Calculated properties

| formula | symmetry | case | method | remark | result | lab value |
|---|---|---|---|---|---|---|
| Sn3SiO8 | Cmmm | neutral Li interstitial, 24-atom cell | PBE+D3 | - | calculated largest energy gap near the Fermi level 1.301 eV; calculated energy separation between the highest filled and lowest empty states 0.000 eV | - |
| Pb2Bi2Te5 | P-3m1 | neutral Te vacancy (next to 6 Bi), 36-atom cell, from the pure elements | rVV10 | doubtful | formation enthalpy 1.9 eV | - |
| trigonal C$_3$NbTa$_2$ | P$\bar{3}$m1, trigonal | (10$\bar{1}$0) surface, 5.4-Å-thick slab | GGA-PBEsol | - | γ$_{surf}$ 3.6 J/m² | - |
| rhombohedral CoO$_3$Zn | R$\bar{3}$, rhombohedral | neutral O self-interstitial (O$_{i}$), 40-atom supercell, elemental reference states | SCAN | doubtful: it includes the strain energy of another functional's geometry | formation enthalpy 1.5 eV | - |
| L12-ordered AgAu$_3$ | - | - | MACE-MPA-0 (machine-learned potential) | - | V/N 18 Å³/atom | - |
| rhombohedral ordered Cd$_{0.5}$Zn$_{0.5}$Se | R3m, rhombohedral | (11$\bar{2}$0) surface, 6.3-Å-thick slab | GGA-PBE | - | mean nearest-neighbour distance 2.487 Å; vertical distance between the film's topmost and bottommost nuclei 4.692 Å; minimum distance between any two atoms 2.415 Å | - |
| rock salt SrTe | Fm$\bar{3}$m, cubic | (001) surface, 13.4-Å-thick slab | r²SCAN | - | CBM depth below vacuum 2.4 eV | SrTe (Fm-3m): electron affinity = 2.4 eV (temperature dependence of conductivity and thermionic emission) |
| monoclinic ordered Ge$_{0.25}$Si$_{0.75}$ | P2$_1$/m, monoclinic | (010) surface, 5.8 Å slab, dangling bonds saturated with H | SevenNet-0 (machine-learned potential) | - | excess energy per unit surface area vs. the bulk and free H$_2$ molecules 0.031 J/m² | - |
| orthorhombic CoNi$_4$Si$_{10}$ | Immm, orthorhombic | - | LDA | doubtful: the average over energy may be far from the value at the Fermi level itself, and can even change the other way | N(E) within ~0.4 eV of E$_F$ 0.238 states/eV per atom | - |
| monoclinic Ba$_2$MnO$_3$ | C2/c, monoclinic | (001) surface, 12.7-Å-thick slab | rigid-ion Morse (force field) | not the ground state | γ$_{surf}$ 0.9 J/m² | - |
| Nb3As | Pm-3n | - | r²SCAN | - | N(E) within ~0.4 eV of E$_F$ 0.514 states/eV per atom | - |
| orthorhombic CoF$_4$Mg | Cmmm, orthorhombic | (010) surface, 6.6-Å-thick slab | PET-OMat-S (machine-learned potential) | - | γ$_{surf}$ 0.6 J/m² | - |